DFT results

Formula	Symmetry	System	lab value	Functional	Volume [Å3/atom]
Ga₂NAs	P3m1, #156	+1.5% isotropic strain within the (11-20) plane	-	N12	16.7
Sc2SiTe	R-3m	-	-	r²SCAN	23.2
HfO2	Pca21	+1% uniaxial strain along [100]	unstrained HfO2 (P21/c): volume = 11.53 Å³/atom (diffraction)	r²SCAN	11.2
CdZn₅S₄Se₂	P3m1, #156	-	-	PET-MAD-S 1.6 (machine-learned potential)	21.5
NbPt₂Ni	I-4m2, #119	-	-	LDA	14.2
BiTlF₆	R-3, #148	+2.4% isotropic strain within the (10-10) plane	-	PBEsol	20.1
Lu₅C	R-3m, #166	-	-	HSE06	26.0
ZnIn₂Se₄	P-42m, #111	+2% isotropic strain within the (001) plane	unstrained ZnIn2Se4 (I-4): volume = 26.60 Å³/atom (diffraction)	r2SCAN+D4	27.4
ordered ZrVAl₀.₇₅Ga₀.₂₅	Amm2, #38	-	-	HSE12+SOC	17.3
ordered Ge₀.₁₂₅Si₀.₈₇₅	Cm, #8	-2.4% isotropic strain within the (001) plane	-	LDA	19.2
Mg₂Ta₂O₇	C2/m, #12	-	-	PET-OMAD-S (machine-learned potential)	13.6
RhZn2Al	I-4m2	-	-	PBEsol	13.5
Sr₃Zn	P4/mmm, #123	-	-	vdW-DF2	39.6
HfRhSi2	Pmn21	-	-	HSE12s	14.8
ErCoCu	Imma, #74	-	-	PET-OMat-S (machine-learned potential)	15.5
RbAu₂PSe₄	I222, #23	-	-	HISS+SOC	30.1